According to GGA-PBEsol, rock-salt CaS has an isotropic shear modulus μ (Hill approximation) of 41.92 GPa, an isotropic Young's modulus in the Voigt–Reuss–Hill (VRH) scheme of 102.5 GPa, a C11 of 139.0 GPa, a C12 of 23.02 GPa and a C44 of 33.67 GPa.

According to GGA-PBEsol, Al<sub>3</sub>GaN<sub>4</sub> in P-4m2, no. 115 (+3% uniaxial strain along [001]) has an a-axis lattice constant of 3.088 Å, a c lattice constant of 9.059 Å, a ρ<sub>calc</sub> of 3.973 g/cm^3, a mean NN distance of 1.907 Å, a smallest first-neighbour distance of aluminum of 1.898 Å and a first-shell Al bond distance (max.) of 1.906 Å.

According to PET-OMat-S (machine-learned potential), NiAs-type IrSn (-1.6% biaxial strain in the (0001) plane) has an E(ε) − E(0) of 7.938 meV per atom and a mean in-plane normal stress in the tension-positive convention of -4.186 GPa.

According to GGA-PBE, InN<sub>2</sub>Sc in P4/mmm, no. 123 has a CBM effective mass of 0.10 m_0.

According to r²SCAN, rock-salt BrRb has a hole effective mass m<sub>h</sub>* harmonically averaged over directions of 1.530 m_0.

According to GGA-PBEsol, wurtzite TeZn in P6<sub>3</sub>mc, no. 186 (at 3 GPa) (remark: doubtful) has a lattice thermal conductivity in the c direction at 300 K of 16.33 W/(m K). As measured, TeZn (F-43m) at ambient pressure has a thermal conductivity of 18 W/(m K) (300 K).

According to PBE0, zinc-blende AlAs in F-43m has a calculated band gap E<sub>g</sub> of 2.77 eV. As measured, AlAs (F-43m) has a band gap of 2.17 eV (300 K).

At the r²SCAN level, D022 Al<sub>3</sub>Ti in I4/mmm, no. 139 shows a lowest q = 0 optical phonon frequency ν<sub>opt</sub> (minus sign if imaginary) of 206.3 cm^-1.